Calculated properties

NaNpO2(OH)2 (P212121, #19) by DFT (r2SCAN) => E_hull 0.0 meV/atom, cohesive energy of the solid 4.94 eV/atom, mass density 6.03 g/cc, heat of formation with spin-orbit effects included -2.267 eV/atom
La5Sn2OSe (P4/mmm, #123) by r²SCAN+rVV10 => average Bader volume of La 25.4 Å3, average Bader volume of Sn 44.7 Å3, average Bader volume of O 12.7 Å3, average Bader volume of Se 38.9 Å3
Cs2LiIr(CN)6 (Fm-3m, #225) by DFT (r2SCAN) => volume per atom 19.2 Å³ per atom [expt.: volume 19.25 Å³/atom (diffraction)]
Zr6Ti12O (zirconium titanium oxide) (R-3m, #166) by DFT (r2SCAN) => volume per atom 18.5 Å³ per atom
Mg6AuZn2 intermetallic (P-3m1, #164) by DFT (r2SCAN) => L* 93, CIE a* 2, b* value 0.00, chroma C* 2
CsCl-type PdIn by DFT (r2SCAN) => volume per atom 17.4 Å³ per atom
YAm3Ti4O12 (yttrium americium titanium oxide) (P1, #1) by r²SCAN+U => volume per atom 11.9 Å³ per atom
Cs2SeF6 (P-3m1, #164) by hybrid DFT (HSE06) => computed direct band gap 5.75 eV, computed band-gap energy (incl. SOC) 5.44 eV
LiAgNiF4 (lithium silver nickel fluoride) (Imma, #74) by r²SCAN+U shifted to the HSE06 gap => static refractive index n(0) 1.56, electronic part of the relative permittivity (εel) 2.43, index of refraction at 589 nm 1.57, static electronic birefringence 0.008, Δn(589 nm) 0.009, Abbe number (νd) 52
Sr2Ni4GaGe3 (strontium nickel gallium germanide) (P-4m2, #115) by DFT (r2SCAN) => first-neighbor distance r(Ni–Ge) 2.40 angstrom, first-neighbor distance r(Ni–Ga) 2.44 angstrom, first-neighbor distance r(Sr–Ni) 3.21 angstrom
Ni2RhTe4 (nickel rhodium telluride) (Imma, #74) by DFT (r2SCAN) => average Bader volume of Ni 14.4 Å3, average Bader volume of Rh 17.2 Å3, average Bader volume of Te 27.5 Å3
CaScAs (calcium scandium arsenide) (I4/mmm, #139) by DFT (r2SCAN) => Ca-3d N(EF) per eV per Ca atom 0.36, Sc-3d N(EF) per eV per Sc atom 0.87, As-4s N(EF) per eV per As atom 0.005, As-4p N(EF) per eV per As atom 0.048